CaMgF4 [P4/mmm], Ag substituting for Ca, 1 in 4
functional: DFT-PBE
remark: doubtful: it includes the strain energy of another functional's geometry
substitution energy E_sub: 9.03 eV

Si2CO6 [C2]
functional: DFT (LDA)
E_f: -2.51 eV per atom

Ga6N3P2As [P3m1], Mg_Ga defect (site 1 of 6), dopant: Mg, 5.56%
functional: DFT-PBEsol
density of states N(E) averaged over approximately EF ± 0.4 eV: 0.106 states/eV per atom

SiP, neutral Si_P defect (site 1 of 3) in a sheet, 36 atoms per supercell
functional: PBEsol+D3
remark: doubtful
ionization energy: 5.51 eV

CuPt-type In0.5Al0.5P, (11-20) facet, 4.0-Å-thick slab
functional: DFT-r2SCAN
theoretical E_gap: 2.38 eV
measured: In0.5Al0.5P (zincblende random alloy, F-43m): smallest direct gap = 2.6 eV (film, low-temperature optical absorption)

H2CdO2 [P-3m1], Al_Cd defect, 1 in every 6, with +1% equibiaxial strain parallel to (0001) in the ordered crystal's frame
functional: rev-vdW-DF2
a: 3.578 Å
c: 4.595 Å
mean distance between the dopant and its 6 nearest neighbours: 1.969 Å
ΔV/V (per-atom volumes): 0.435 %

ordered W0.5Mo0.5Si2 [Cmme], (110) facet, 5.9-Å-thick slab
functional: DFT-PBE
remark: doubtful: it includes the strain energy of another functional's geometry
surface energy: 2.43 J/m^2

Ga2NP [R3m], Ge_P defect, sublattice concentration 1/7
functional: WC
density of states N(E) averaged over approximately EF ± 0.4 eV: 0.140 states/eV per atom

Sc2Hf2Cu3Ag [I4mm]
functional: PET-OMat-S (machine-learned potential)
E_f: -0.15 eV per atom

ordered LiTa0.5Nb0.5O3 [R3], Ti_Nb defect, sublattice concentration 1/4
functional: DFT-PBEsol
a: 5.129 Å
c: 13.77 Å
mean distance between the dopant and its 6 nearest neighbours: 1.970 Å
ΔV/V (per-atom volumes): -0.487 %

H2MnO2 [C2/m], Co_Mn defect, sublattice concentration 1/6
functional: rev-vdW-DF2
total magnetic moment per cell: 2 Bohr magnetons
largest single-site spin moment (m_max): 4.461 Bohr magnetons

Ta5NbN6 [Cm]
functional: DFT (LDA)
remark: doubtful
density of states N(E) averaged over approximately EF ± 0.4 eV: 0.116 states/eV per atom

rocksalt TaC, (110) facet, 9.4-Å-thick slab
functional: DFT-PBEsol
surface energy: 3.58 J/m^2
measured: TaC (phase not stated): mean surface energy = 1.29 J/m² (1373 K)

rhombohedral GeTe, neutral Te_Ge defect, Te-rich case, periodic cell with 32 atoms
functional: SCAN
remark: doubtful: it includes the strain energy of another functional's geometry
energy of formation: 0.46 eV

AgCuNiSn [Pmm2], In_Sn defect (site 2 of 2), dopant: In, 12.5%
functional: DFT (LDA)
density of states N(E) averaged over approximately EF ± 0.4 eV: 0.430 states/eV per atom

ordered SnS1.5Se0.5 [P3m1], Sb_Se defect, sublattice concentration 1/4
functional: PBE+D3(BJ)
a: 3.698 Å
c: 11.96 Å
mean distance between the dopant and its 3 nearest neighbours: 2.945 Å
ΔV/V (per-atom volumes): 0.741 %

ordered Mg0.5Zn0.5Cl2 [C2/m], two-dimensional crystal, layer count 1
functional: PBE+D3(BJ)
electron affinity: 3.33 eV

Mo9B5P [Amm2], mid pair
functional: PET-OMAD-S (machine-learned potential)
pair binding energy (negative = bound): -0.280 eV

FeSiAs [F-43m], neutral V_Si defect, pure-element reservoirs, 24-atom supercell
functional: PET-OMat-S (machine-learned potential)
energy of formation: 0.82 eV

ScGe2SbTe5 [P3m1], neutral Te vacancy (next to 3 Sb), 36-atom cell
functional: rev-vdW-DF2
average outward breathing displacement of the defect's nearest neighbours: -0.171 Å
max. displacement of host atoms: 0.178 Å

Bi2Sb2S3Te3 [C2/m]
functional: optB88-vdW
remark: without LO-TO splitting
ω_max(Γ): 221 cm⁻¹

PtNiSi [P3m1], (11-20) facet, 7.8-Å-thick slab
functional: PW91
remark: doubtful: it includes the strain energy of another functional's geometry
surface energy: 1.64 J/m^2

InN [F-43m]
functional: DFT-r2SCAN
a: 4.999 Å
theoretical density: 6.849 g/cc
avg. NN distance rNN: 2.165 Å
In–neighbour distance averaged over the 4 closest atoms: 2.165 Å
measured: a = 4.97 Å (zincblende), density = 6.97 g/cm³ (cubic, X-ray)

GeSb2Se4 [R3m], two-dimensional crystal, layer count 1
functional: DFT (LDA)
remark: doubtful: the gap is so narrow that the bands may be crossed or inverted
theoretical minimum direct band gap: 0.399 eV

ScVSi2 [Pmn21], (100) surface, 7.2 Å film
functional: DFT-PBE
WF: 3.90 eV

ordered GeSn0.5Si1.5N4 [Pm]
functional: SevenNet-l3i5+D3(BJ) (machine-learned potential)
bulk modulus K: 136 GPa

MoC, (11-20) surface slab, ~7 Å thick, outermost C replaced by Ge
functional: DFT-PBEsol
avg. NN distance rNN: 2.250 Å
thickness d from the bottommost to the topmost atom: 7.251 Å
distance from a substituted site to the nearest host atom in the film: 2.677 Å

Cr2ICl5, sheet
functional: revPBE
remark: doubtful
electron affinity: 4.93 eV

CsKMnH6 [F-43m], (110) facet, 6.0-Å-thick slab
functional: DFT-PBEsol
separation of the film's two opposite outermost atomic planes: 4.647 Å
smallest interatomic separation: 1.635 Å

Sc3AlN4 [Pm-3m]
functional: RPBE
Voigt–Reuss–Hill shear modulus: 149.8 GPa
VRH Young's modulus: 356.6 GPa
energy relative to the composition-weighted average of ScN and AlN in their Fm-3m forms: 126.0 meV atom⁻¹
Poisson's ratio from the Hill-averaged bulk and shear moduli: 0.190
longitudinal sound velocity vl (polycrystalline): 9.825 km/s
transverse elastic wave velocity in the polycrystal: 6.075 km/s

CsFe2As2 [I4/mmm], (101) facet, 7.2-Å-thick slab
functional: MACE-MPA-0 (machine-learned potential)
surface energy: 0.53 J/m^2

Al6PAs5 [P3m1], neutral V_Al defect (site 1 of 6), pure-element reservoirs, 36-atom supercell
functional: PBEsol+D3(BJ)
remark: doubtful: it includes the strain energy of another functional's geometry
energy of formation: 3.87 eV